Computed values

1. ZnAl2SiP4 (space group P-42m): r2SCAN+rVV10 (remark: without LO-TO splitting) highest-frequency Γ mode without LO–TO splitting 472 cm-1
2. KGe5P7 (space group Pmc21): r2SCAN+rVV10 (remark: without LO-TO splitting) highest-frequency Γ mode without LO–TO splitting 434 cm-1
3. FeSeS (space group P213): DFT-r2SCAN (remark: without LO-TO splitting) highest-frequency Γ mode without LO–TO splitting 388 cm-1
4. Ba2Ca(BO3)2 (space group R-3m): DFT-r2SCAN (remark: without LO-TO splitting) highest-frequency Γ mode without LO–TO splitting 1230 cm-1
5. Cs2SrI4 (space group I4/mmm): r2SCAN+rVV10 (remark: without LO-TO splitting) highest-frequency Γ mode without LO–TO splitting 100 cm-1
6. NaLi2Br3 (space group Cmc21): DFT-r2SCAN (remark: without LO-TO splitting) highest-frequency Γ mode without LO–TO splitting 331 cm-1
7. PbBrCl3 (space group P21/m): r2SCAN+rVV10 (remark: without LO-TO splitting) highest-frequency Γ mode without LO–TO splitting 311 cm-1
8. ordered K0.5Na0.5BeF3 (space group P-1): r2SCAN+rVV10 (remark: without LO-TO splitting) highest-frequency Γ mode without LO–TO splitting 951 cm-1
9. delafossite CuScO2 (space group R-3m): DFT-r2SCAN (remark: without LO-TO splitting) highest-frequency Γ mode without LO–TO splitting 692 cm-1
10. PaPS (space group P21/c): r2SCAN+rVV10 (remark: without LO-TO splitting) highest-frequency Γ mode without LO–TO splitting 351 cm-1
11. CsLiHfTe3 (space group Cmcm): DFT-r2SCAN (remark: without LO-TO splitting) highest-frequency Γ mode without LO–TO splitting 386 cm-1
12. Na4HgAs2 (space group R-3m): r2SCAN+rVV10 (remark: without LO-TO splitting) highest-frequency Γ mode without LO–TO splitting 235 cm-1
13. InGaS2 (space group P-1): r2SCAN+rVV10 (remark: without LO-TO splitting) highest-frequency Γ mode without LO–TO splitting 338 cm-1
14. NaAl(CN2)2 (space group C2/m): r2SCAN+rVV10 (remark: without LO-TO splitting) highest-frequency Γ mode without LO–TO splitting 2167 cm-1
15. AlC2N3Te (space group Pmmn): r2SCAN+rVV10 (remark: without LO-TO splitting) highest-frequency Γ mode without LO–TO splitting 2333 cm-1
16. NaLi2Sb (space group Fm-3m): r2SCAN+rVV10 (remark: without LO-TO splitting) highest-frequency Γ mode without LO–TO splitting 306 cm-1
17. ScTiTaO6 (space group P21/c): DFT-r2SCAN (remark: without LO-TO splitting) highest-frequency Γ mode without LO–TO splitting 851 cm-1
18. LaO3H3 (space group C2/m): DFT-HSE06 (remark: without LO-TO splitting) highest-frequency Γ mode without LO–TO splitting 3848 cm-1 [experiment: LaO3H3 (hexagonal, P63/m): highest zone-centre phonon = 3616 cm⁻¹ (powder, FT-IR)]
19. Li2Ti2O5 (space group Ccc2): DFT-r2SCAN (remark: without LO-TO splitting) highest-frequency Γ mode without LO–TO splitting 931 cm-1
20. HoOCl (space group P4/nmm): r2SCAN+D4 (remark: without LO-TO splitting) highest-frequency Γ mode without LO–TO splitting 547 cm-1
21. LaTiTaO6 (space group P212121): DFT-r2SCAN (remark: without LO-TO splitting) highest-frequency Γ mode without LO–TO splitting 857 cm-1
22. AlB2P3O12 (space group C2): DFT-r2SCAN (remark: without LO-TO splitting) highest-frequency Γ mode without LO–TO splitting 1237 cm-1
23. Tc5ZnGa3Si6 (space group Cm): DFT-r2SCAN (remark: without LO-TO splitting) highest-frequency Γ mode without LO–TO splitting 450 cm-1
24. CsPaO3 (space group Pm-3m): DFT-r2SCAN (remark: without LO-TO splitting) highest-frequency Γ mode without LO–TO splitting 326 cm-1